Simulation summary

## Gd2Ir2O7 [Fd-3m]
PBEsol results
lattice constant a: 10.19 Å

## (0001) Ag$_{3}$Te surface [P6$_{3}$/mmc, hexagonal], 4.7 Å thick layer
HISS results
calculated smallest direct gap: 0.972 eV

## BaThSb$_{2}$ [R$\bar{3}$m, rhombohedral]
r2SCAN results
formation energy: -1.29 eV/atom

## nickel diantimonide (NiSb$_{2}$) [Pa$\bar{3}$, cubic]
r2SCAN results
lattice constant a: 6.273 Å
density: 8.132 g/cm³
mean distance to the nearest neighbour: 2.590 Å
shortest distance between two atoms: 2.590 Å
measured: NiSb2 (nisbite, Pnnm): density = 8 g/cm³ (calculated from X-ray cell)

## PdAu [C2/m, monoclinic], neutral H in an interstitial position, Au-rich case, periodic cell with 36 atoms
PBEsol results
remark: doubtful: this method may have relaxed the cell to another structure than the given one
formation energy: -0.20 eV

## TiAgZnIn [P4mm, tetragonal]
r2SCAN results
volume: 17.3 Å³/atom

## ZrPtSSe$_{3}$, Y replacing Zr in a sheet, 1 of 6 replaced
PBEsol results
substitution energy: 0.32 eV

## Ge2STe [R3m]
PBEsol results
volume: 22.4 Å³/atom

## CaYSe2 [R-3m], Cl substituting for Se, 1 in 14
HISS results
density of states within about 0.4 eV of the Fermi level: 0.309 states/eV per atom

## In$_{3}$Ga$_{2}$P$_{5}$ [Cm, monoclinic]
AM05 results
calculated band gap: 0.71 eV

## NbFe4Rh [F-43m], Hf substituting for Nb, 1 in 4
PBEsol results
density of states within about 0.4 eV of the Fermi level: 1.171 states/eV per atom
spin polarisation near the Fermi level: -5.64 %
net spin moment of the cell: 27.49 μB
largest spin moment on one atom: 1.754 μB

## V2Pd2C [R-3m], (10-11) surface, 7.3 Å film
PBEsol results
surface energy: 2.19 J/m2

## rock-salt lanthanum monotelluride
rev-vdW-DF2 results
volume: 34.1 Å³/atom
measured: volume = 33.11 Å³/atom (diffraction)

## MgY$_{3}$Ni$_{8}$ [Cm, monoclinic], neutral Y vacancy (next to 3 Mg, 12 Ni and 1 Y), 36-atom supercell
BEEF-vdW results
density of states within about 0.4 eV of the Fermi level: 0.881 states/eV per atom

## Hf$_{2}$Nb$_{2}$TaTi$_{3}$C$_{8}$ [P1, triclinic]
HSE06 results
density of states within about 0.4 eV of the Fermi level: 0.207 states/eV per atom

## RuCu [P-6m2], (11-20) surface, 6.5 Å film
r2SCAN results
work function: 4.58 eV

## TaRuRh$_{2}$ [P4/mmm, tetragonal], Ir replacing Ru, 1 of 8 replaced
r2SCAN results
density of states within about 0.4 eV of the Fermi level: 0.694 states/eV per atom

## manganese antimony telluride (MnSb$_{2}$Te$_{4}$) [P$\bar{1}$, triclinic], In replacing Mn (site 2 of 2), 1 of 4 replaced
PBEsol+DMFT results
remark: not the ground state
largest lasting moment of a d shell in the paramagnet: 4.692 μB
largest instantaneous moment of a d shell: 4.727 μB

## Ag3AuSe2 [R32]
r2SCAN results
lattice constant a: 7.376 Å
lattice constant c: 8.516 Å

## Mg$_{2}$YAs$_{2}$ [P$\bar{3}$m1, trigonal]
PET-MAD-S 1.6 (machine-learned potential) results
formation energy: -1.05 eV/atom

## K$_{2}$LiAs [Cmcm, orthorhombic], neutral As-on-Li antisite defect, 32-atom supercell
DD-r2SCANH results
calculated widest gap near the Fermi level: 1.478 eV
calculated gap between filled and empty levels: 1.478 eV

## Na$_{2}$NiO$_{2}$ [Cmc2$_{1}$, orthorhombic], Cr replacing Ni, 1 of 6 replaced
r2SCAN results
remark: doubtful
largest spin moment on one atom: 3.005 μB

## (10$\bar{1}$1) Co$_{2}$Ag surface [P$\bar{3}$m1, trigonal], 8.9 Å thick layer
PBEsol results
surface energy: 1.53 J/m2

## β-silver gallium oxide
HSE06 results
calculated widest gap near the Fermi level: 1.865 eV
calculated gap between filled and empty levels: 1.865 eV
measured: band gap = 2.1 eV (β)